{"formula": "C1 Si1 Sn1 Ta1", "sg": "No. 25", "xc": "PET-MAD-S 1.6 (machine-learned potential)", "volume [Å³/atom]": 16.8}
{"formula": "Cl6 La1 Pr1", "sg": "No. 174", "case": "+2.4% biaxial strain in the (0001) plane", "xc": "HSE06", "magnetic moment [μB/atom]": 0.25}
{"formula": "Al1 O3 Y1", "sg": "No. 156", "xc": "PBE", "elastic constant C13 [GPa]": 44.92, "elastic constant C33 [GPa]": 56.20, "elastic constant C44 [GPa]": 39.46, "Poisson's ratio (Hill average)": 0.272, "longitudinal speed of sound in a polycrystal [km/s]": 5.646, "transverse speed of sound in a polycrystal [km/s]": 3.160, "experimental value": "Al1 O3 Y1 (Pnma): longitudinal speed of sound = 8.127 km/s (isotropic value from measured K); Al1 O3 Y1 (perovskite structure, Pnma): transverse speed of sound = 4.57 km/s (polycrystal)"}
{"formula": "Si2 Ta1 Ti1", "sg": "No. 65", "case": "+1.6% biaxial strain in the (010) plane", "xc": "LDA", "remark": "without LO-TO splitting", "highest zone-center phonon [cm-1]": 359}
{"formula": "cubic antiperovskite Na3OI", "case": "-1.2% biaxial strain in the (001) plane", "xc": "PBE", "remark": "without LO-TO splitting", "highest zone-center phonon [cm-1]": 319}
{"formula": "Mo1 S2", "case": "nanosheet", "xc": "PBE", "lattice constant a [Å]": 3.183, "mean distance to the nearest neighbour [Å]": 2.412, "height between the outermost atoms [Å]": 3.126, "shortest distance from S to its first shell of neighbours [Å]": 2.412, "longest distance from S to its first shell of neighbours [Å]": 2.412}
{"formula": "LuPb2AsO6", "sg": "P4/mmm", "xc": "r²SCAN", "volume [Å³/atom]": 13.5}
{"formula": "B2 CoHf", "sg": "No. 221", "xc": "r²SCAN", "remark": "not the ground state", "magnetic moment [μB/atom]": 0.48}
{"formula": "ScAu2", "sg": "P6/mmm", "case": "at 3 GPa", "xc": "r²SCAN", "remark": "doubtful", "lattice constant c [Å]": 3.004}
{"formula": "S4 Ta1 Zr1", "sg": "No. 10", "case": "on the lattice of TaPtS4", "xc": "rev-vdW-DF2", "density of states within about 0.2 eV of the Fermi level [states/eV per atom]": 0.371}
{"formula": "In3 Li2 Pb1 Sn2", "sg": "No. 47", "xc": "PBEsol", "density of states at the Fermi level [states/eV per atom]": 0.449}
{"formula": "GeCSi2O8", "sg": "C2", "xc": "MACE-MPA-0 (machine-learned potential)", "volume [Å³/atom]": 12.5}
{"formula": "Br1 Cs2 F6 Se1", "sg": "No. 225", "xc": "PET-MAD-S 1.6 (machine-learned potential)", "remark": "without LO-TO splitting", "highest zone-center phonon [cm-1]": 463}
{"formula": "S1 Se1 W1", "case": "nanosheet, +1% uniaxial strain along a shortest lattice vector", "xc": "r²SCAN", "energy relative to the unstrained cell [meV/atom]": 1.198, "uniaxial stress, positive in tension [N/m]": 1.302}
{"formula": "Co1 Si1 Ti1", "sg": "No. 189", "xc": "PBEsol", "formation energy [eV/atom]": -0.86}
{"formula": "Ge1 Ni2", "sg": "No. 194", "xc": "r²SCAN", "formation energy [eV/atom]": -0.25, "experimental value": "Ge1 Ni2 (Pnma): formation enthalpy = -110.1 kJ/mol"}
{"formula": "CaI2", "case": "sheet", "xc": "PBEsol", "hole mass (harmonic mean over directions) [m_e]": 0.537}
{"formula": "In3GaSb4", "sg": "P-43m", "xc": "PET-OMat-S (machine-learned potential)", "shear modulus (Hill average) [GPa]": 18.69, "Young's modulus (Hill average) [GPa]": 47.95, "elastic constant C11 [GPa]": 52.49, "elastic constant C12 [GPa]": 28.97, "elastic constant C44 [GPa]": 25.49, "Poisson's ratio (Hill average)": 0.283}
{"formula": "C1 N1 Nb1 Ta1", "sg": "No. 187", "xc": "LDA", "density of states within about 0.2 eV of the Fermi level [states/eV per atom]": 0.491}
{"formula": "face-centered cubic Zr", "xc": "CHGNet 0.3.0 (machine-learned potential)", "elastic Debye temperature [K]": 135.5, "experimental value": "Zr (P63/mmc): Debye temperature = 290 K (calorimetric, low-temperature limit)"}
{"formula": "Ni1 Pd2 Pt1 Si4", "sg": "No. 6", "case": "-0.75% biaxial strain in the (001) plane", "xc": "PBE", "calculated band gap [eV]": 0.00}
{"formula": "ordered SnS0.5Se0.5", "sg": "No. 31", "xc": "rev-vdW-DF2", "volume [Å³/atom]": 25.9}
{"formula": "Cl3 In1", "case": "nanosheet", "xc": "r²SCANh", "calculated smallest direct gap [eV]": 5.193}
{"formula": "Ta3VSe16I2", "sg": "F222", "xc": "PET-OMat-S (machine-learned potential)", "volume [Å³/atom]": 28.2}